DFT results

PBEsol+DMFT run on tetragonal Zr3TiTa4Si4 (No. 107) finished: computed band gap = 0.00 eV
HISS run on WPt2 (Cmcm) finished: density of states within about 0.2 eV of the Fermi level = 0.287 states/eV per atom
mBEEF run on CrC (Fm-3m) finished: magnetic moment = 0.96 μB per atom
BLYP run on trigonal PtPbAsO6 (No. 149) finished: bulk modulus = 81 GPa
WC run on orthorhombic ScTaIr2 (No. 65) finished: density of states within about 0.2 eV of the Fermi level = 0.747 states/eV per atom, mean Fermi velocity = 4.369 10⁵ m/s
DFT (r2SCAN) run on rhombohedral Nb2V3Al (No. 166) finished: density of states within about 0.2 eV of the Fermi level = 0.998 states/eV per atom, Drude plasma energy (mean over directions) = 3.929 eV, Drude plasma energy (in the basal plane) = 3.895 eV, Drude plasma energy (along c) = 3.996 eV, resistivity times mean free path, ρλ (mean over directions) = 10.58 10⁻¹⁶ Ω m², resistivity times mean free path, ρλ (in the basal plane) = 10.45 10⁻¹⁶ Ω m²
HSE06+D3(BJ) run on trigonal SbSCl (antimony sulfochloride) (No. 156) finished: computed band gap = 1.75 eV
PET-OMat-S (machine-learned potential) run on Al4AsSb3 (P3m1) finished: bulk modulus = 51 GPa
r²SCAN50 run on orthorhombic Cu6SnMoSe4S4 (No. 44) finished: computed smallest direct gap = 4.293 eV
PET-OMat-S (machine-learned potential) run on tetragonal Pd2AuCu (No. 123) finished: bulk modulus = 146 GPa
r²SCAN+D3(BJ)-ATM run on tetragonal Li2RaGeSe4 (No. 121), biaxially strained by +0.8% in the (001) plane finished: energy relative to the unstrained cell = 0.719 meV/atom, mean in-plane stress, positive in tension = 0.543 GPa
BEEF-vdW run on monoclinic Ba2BiTaO6, -1% uniaxial strain parallel to [001] finished: computed band gap = 2.67 eV; vs experiment: Ba2BiTaO6 (R-3): band gap = 3.2 eV (film, 40 nm, optical absorption)
PET-MAD-S 1.6 (machine-learned potential) run on tetragonal HfRh4Zn2Si (No. 123) finished: volume = 14.0 Å³ per atom
r²SCAN+rVV10 run on WZn (P21/m) (remark: doubtful: it includes the strain energy of another functional's geometry) finished: formation energy = 0.18 eV per atom
HSE12 run on trigonal Mg2TaO3 (No. 164) (remark: doubtful: a missing or small moment may come from starting with too little spin, or none) finished: density of states within about 0.4 eV of the Fermi level = 0.107 states/eV per atom
hybrid DFT (HSE06) run on monoclinic LiCuIn2TeSe3 (No. 8) finished: highest zone-centre vibration of the computed cell = 344.6 cm⁻¹, energy of mixing from LiCuIn2Te4 and LiCuIn2Se4 in the I-42m structure = 8.094 meV/atom